SnCuF6 (space group P-1) was studied in r²SCAN+U, where its volume equals 13.1 Å³/atom. As measured, SnCuF6 (P-1) has a volume of 13.44 Å³/atom (diffraction).
Within DFT (r2SCAN), Cu9BaGe4 (space group I4/mcm) is found to have a redness a* less yellowness b* of -11.8.
Within r²SCAN, Reuss's bound at 300 K, ordered TiGe0.125Si0.875 (space group P-1) is found to have a Reuss bulk modulus at 300 K by r2SCAN of 145.8 GPa.
In2Zn5Te8 (space group I-4m2) was studied in r²SCAN+rVV10, where its density equals 5.70 g/cm³, its energy above competing phases equals 10 meV/atom and its cohesive energy equals 2.74 eV/atom.
Within r²SCAN+rVV10, the (011) surface of TmRhO3 (space group Pnma) is found to have a surface energy of 2.47 J/m2.
Within r²SCAN+rVV10, Pb2Pt3Te2 (space group Pmmn) is found to have a spin polarisation of the current, negative for the minority spin of 0.00 %, a root-mean-square Fermi velocity of 6.09 10⁵ m/s, a lowest plasma frequency of any direction of 2.45 eV, a resistivity times mean free path of 32.0 10⁻¹⁶ Ω m², a resistivity times mean free path, along the best axis of 25.9 10⁻¹⁶ Ω m² and a resistivity times mean free path, along the worst axis of 55.6 10⁻¹⁶ Ω m².
Cu2ZnSiSe2S2 (space group Pc) (temperature: 300) was studied in hybrid DFT (HSE06), where its lattice thermal conductivity along c at 300 K by the Boltzmann equation in HSE06 equals 4.32 W/(m K).
Ti3CSe (space group Cmcm) was studied in DFT (r2SCAN), where its bulk modulus equals 154 GPa.
Within hybrid DFT (HSE06), ordered Cd0.5Zn0.5Se (space group P-4m2) is found to have a volume of 25.9 Å³/atom.
Within a photodiode's simulation (drift-diffusion, with HSE06's gap and AMSET on r²SCAN's bands), DyOF (space group R-3m) is found to have a bandwidth-efficiency product of 0.00 GHz and a quantum efficiency at 213 nm of 0.00 %.
Within Boltzmann equation in r²SCAN+U, Zn3MnFe8O16 (space group R3m) (temperature: 300) is found to have a mean width of the phonons, as a share of their frequency, in r2SCAN+U at 300 K of 1.9 % and a share of the lattice thermal conductivity that is tunnelling between modes at 300 K by the Boltzmann equation in r2SCAN+U of 4.42 %.
A (001)-oriented surface of ScSbSe3 (space group P21/m) was studied in r²SCAN+D4, where its ionization energy equals 5.47 eV.